According to PBEsol, Nb4W2CoCu (R-3m) has a c13 of 154.4 GPa, a c33 of 335.5 GPa, a c44 of 65.49 GPa, a highest spin magnetic moment among all atomic sites of 0.985 μB, a Poisson's ratio (Voigt–Reuss–Hill average) of 0.353 and an isotropic aggregate VP of 5.195 km/s.
At the BEEF-vdW level, LiYbTe2 (R-3m) shows a c13 of 17.68 GPa, a c33 of 55.85 GPa, a c44 of 16.02 GPa, a Poisson's ratio (Voigt–Reuss–Hill average) of 0.247, an isotropic aggregate VP of 3.127 km/s and a transverse elastic wave velocity in the polycrystal of 1.812 km/s.
At the HSE06 level, LuSiO (R-3m) shows a c13 of 61.17 GPa, a c33 of 194.1 GPa, a c44 of 77.86 GPa, a Poisson's ratio (Voigt–Reuss–Hill average) of 0.241, an isotropic aggregate VP of 5.377 km/s and a transverse elastic wave velocity in the polycrystal of 3.140 km/s.
At the r²SCAN+D3(BJ) level, YOBr (R-3m) (constrained to the YOCl lattice) shows a c13 of 49.76 GPa, a c33 of 121.9 GPa, a c44 of 32.60 GPa and a Poisson's ratio (Voigt–Reuss–Hill average) of 0.299.
At the PBEsol level, Zr2CuAl (P4/mmm) shows a c13 of 100.3 GPa, a c33 of 171.3 GPa, a c44 of 78.35 GPa, a Poisson's ratio (Voigt–Reuss–Hill average) of 0.304, an isotropic aggregate VP of 5.418 km/s and a transverse elastic wave velocity in the polycrystal of 2.874 km/s.
According to r2SCAN, AuAlSnSe4 (I-4) has a c13 of 31.08 GPa, a c33 of 53.35 GPa, a c44 of 14.28 GPa, a Poisson's ratio (Voigt–Reuss–Hill average) of 0.330, an isotropic aggregate VP of 3.032 km/s and a transverse elastic wave velocity in the polycrystal of 1.527 km/s.
According to LDA, MnFeCo4Ga2 (P4/mmm) has a c13 of 209.5 GPa, a c33 of 302.3 GPa, a c44 of 159.7 GPa, a highest spin magnetic moment among all atomic sites of 2.675 μB, a magneto-crystalline anisotropy energy per atom (positive values indicate an easy axis) of -0.005 meV per atom and a volumetric magnetocrystalline anisotropy Kmc (positive for easy axis, negative for easy plane) of -0.076 MJ/m³.
According to r2SCAN, Mg2TiPb (P4/mmm) has a c13 of 34.53 GPa, a c33 of 121.6 GPa, a c44 of 49.81 GPa, a Poisson's ratio (Voigt–Reuss–Hill average) of 0.227, an isotropic aggregate VP of 4.550 km/s and a transverse elastic wave velocity in the polycrystal of 2.706 km/s.
At the PBEsol level, TlHBr2 (I4/mcm) shows a c13 of 13.85 GPa, a c33 of 18.57 GPa, a c44 of 6.76 GPa, a Poisson's ratio (Voigt–Reuss–Hill average) of 0.326, an isotropic aggregate VP of 2.214 km/s and a transverse elastic wave velocity in the polycrystal of 1.125 km/s.
At the PBEsol level, SnPd2Cu (P4/mmm) shows a c13 of 145.4 GPa, a c33 of 220.0 GPa, a c44 of 66.27 GPa, a Poisson's ratio (Voigt–Reuss–Hill average) of 0.354, an isotropic aggregate VP of 4.679 km/s and a transverse elastic wave velocity in the polycrystal of 2.223 km/s.
At the HISS level, GaB2NP2 (P3m1) shows a c13 of 58.26 GPa, a c33 of 456.3 GPa, a c44 of 128.1 GPa, a Poisson's ratio (Voigt–Reuss–Hill average) of 0.175, a theoretical Vickers hardness (Hv, empirical model) of 23.25 GPa and an isotropic aggregate VP of 9.876 km/s.
According to PBEsol, GdPdAl (P-62m) has a c13 of 93.56 GPa, a c33 of 131.6 GPa, a c44 of 52.32 GPa, a highest spin magnetic moment among all atomic sites of 6.999 μB, a Poisson's ratio (Voigt–Reuss–Hill average) of 0.349 and an isotropic aggregate VP of 4.191 km/s.
According to PBEsol, MgZn3SeTe3 (R3m) has a c13 of 29.48 GPa, a c33 of 85.69 GPa, a c44 of 17.19 GPa, a Poisson's ratio (Voigt–Reuss–Hill average) of 0.314, an isotropic aggregate VP of 3.888 km/s and a transverse elastic wave velocity in the polycrystal of 2.023 km/s.
According to r2SCAN, BaGe3O4 (P-62c) (constrained to the BaSn3O4 lattice) has a c13 of -0.14 GPa, a c33 of 113.3 GPa, a c44 of 30.80 GPa and a Poisson's ratio (Voigt–Reuss–Hill average) of 0.131.
At the PBEsol+D3(BJ) level, KLiTlP (R3m) shows a c13 of 15.21 GPa, a c33 of 40.14 GPa, a c44 of 14.56 GPa, a Poisson's ratio (Voigt–Reuss–Hill average) of 0.257, an isotropic aggregate VP of 3.231 km/s and a transverse elastic wave velocity in the polycrystal of 1.847 km/s.
According to r2SCAN, VRh2 (I4/mmm) (constrained to the CrRh2 lattice) has a c13 of 252.4 GPa, a c33 of 435.3 GPa, a c44 of 150.9 GPa, a Poisson's ratio (Voigt–Reuss–Hill average) of 0.339, an isotropic aggregate VP of 6.455 km/s and a transverse elastic wave velocity in the polycrystal of 3.190 km/s.
According to PBEsol, AuSn (P4/mmm) has a c13 of 90.79 GPa, a c33 of 98.37 GPa, a c44 of 9.53 GPa, a Poisson's ratio (Voigt–Reuss–Hill average) of 0.468, an isotropic aggregate VP of 2.847 km/s and a transverse elastic wave velocity in the polycrystal of 0.695 km/s. Measurements on AuSn (hexagonal, P63/mmc) find a Poisson's ratio of 0.3 (resonance).
According to PBEsol, Ti2SiCrC4 (P3m1) (constrained to the Ti2SiMoC4 lattice) has a c13 of 92.35 GPa, a c33 of 272.9 GPa, a c44 of 37.19 GPa, a highest spin magnetic moment among all atomic sites of 1.534 μB, a Poisson's ratio (Voigt–Reuss–Hill average) of 0.328 and an isotropic aggregate VP of 7.888 km/s.
At the r2SCAN level, BaHfAs2O8 (P-3m1) shows a c13 of 26.19 GPa, a c33 of 81.60 GPa, a c44 of 41.40 GPa, a Poisson's ratio (Voigt–Reuss–Hill average) of 0.254, an isotropic aggregate VP of 4.861 km/s and a transverse elastic wave velocity in the polycrystal of 2.791 km/s.
At the LDA level, Co2NiPd (P4/nmm) shows a c13 of 203.6 GPa, a c33 of 326.6 GPa, a c44 of 147.0 GPa, a highest spin magnetic moment among all atomic sites of 1.777 μB, an element-resolved orbital moment for the most magnetic element of 0.078 μB and a Poisson's ratio (Voigt–Reuss–Hill average) of 0.305.
At the PBEsol level, MgCd4Se5 (I-4) shows a c13 of 45.46 GPa, a c33 of 62.51 GPa, a c44 of 22.05 GPa, a Poisson's ratio (Voigt–Reuss–Hill average) of 0.366, an isotropic aggregate VP of 3.705 km/s and a transverse elastic wave velocity in the polycrystal of 1.704 km/s.
According to PBEsol, Ta2Mn (I4/mmm) has a c13 of 170.9 GPa, a c33 of 366.5 GPa, a c44 of 92.88 GPa, a Poisson's ratio (Voigt–Reuss–Hill average) of 0.316, an isotropic aggregate VP of 4.969 km/s and a transverse elastic wave velocity in the polycrystal of 2.575 km/s.
At the PBEsol level, Mn3Fe2Pt (P3m1) (remark: not the ground state; doubtful) shows a c13 of 81.80 GPa, a c33 of 426.5 GPa, a c44 of 110.2 GPa, a highest spin magnetic moment among all atomic sites of 1.557 μB, a Poisson's ratio (Voigt–Reuss–Hill average) of 0.234 and an isotropic aggregate VP of 5.934 km/s.
At the r²SCAN+rVV10 level, ZrHfSnS6 (P3m1) shows a c13 of 9.63 GPa, a c33 of 34.44 GPa, a c44 of 9.74 GPa and a Poisson's ratio (Voigt–Reuss–Hill average) of 0.227.
According to PBEsol, SrMg2P2 (I4/mmm) has a c13 of 23.65 GPa, a c33 of 81.79 GPa, a c44 of 1.83 GPa and a Poisson's ratio (Voigt–Reuss–Hill average) of 0.365.
At the r2SCAN level, CaPb2Te3 (P-3m1) shows a c13 of 31.16 GPa, a c33 of 63.87 GPa, a c44 of 36.95 GPa, a Poisson's ratio (Voigt–Reuss–Hill average) of 0.250, an isotropic aggregate VP of 3.326 km/s and a transverse elastic wave velocity in the polycrystal of 1.920 km/s.
According to rev-vdW-DF2, 1T-ZrTe2 has a c13 of 13.21 GPa, a c33 of 47.66 GPa, a c44 of 18.92 GPa and a Poisson's ratio (Voigt–Reuss–Hill average) of 0.202.
According to PBEsol, BeHgZn2Se4 (R3m) has a c13 of 41.46 GPa, a c33 of 126.9 GPa, a c44 of 22.01 GPa, a Poisson's ratio (Voigt–Reuss–Hill average) of 0.323, an isotropic aggregate VP of 3.978 km/s and a transverse elastic wave velocity in the polycrystal of 2.036 km/s.
At the r2SCAN level, FeNi5 (P-62m) shows a c13 of 124.5 GPa, a c33 of 400.0 GPa, a c44 of 73.32 GPa, a highest spin magnetic moment among all atomic sites of 3.131 μB, a Poisson's ratio (Voigt–Reuss–Hill average) of 0.317 and an isotropic aggregate VP of 6.079 km/s.
According to PBEsol, CsCoS2 (R3m) (on the lattice of CsIrS2) has a c13 of 19.64 GPa, a c33 of 94.66 GPa, a c44 of 27.00 GPa, a Poisson's ratio (Voigt–Reuss–Hill average) of 0.210, an isotropic aggregate VP of 4.225 km/s and a transverse elastic wave velocity in the polycrystal of 2.560 km/s.
At the PBEsol level, Sc4WMn5 (P4/mmm) shows a c13 of 80.25 GPa, a c33 of 131.7 GPa, a c44 of 63.96 GPa, a highest spin magnetic moment among all atomic sites of 2.148 μB, a Poisson's ratio (Voigt–Reuss–Hill average) of 0.287 and an isotropic aggregate VP of 5.213 km/s.
According to r2SCAN, CrFe5Al2 (I4/mmm) (remark: doubtful: it relaxed to a cell whose proportions differ from the given one's by over 8%) has a c13 of 102.9 GPa, a c33 of 250.8 GPa, a c44 of 103.3 GPa, a highest spin magnetic moment among all atomic sites of 2.737 μB, an element-resolved orbital moment for the most magnetic element of 0.051 μB and a Poisson's ratio (Voigt–Reuss–Hill average) of 0.315.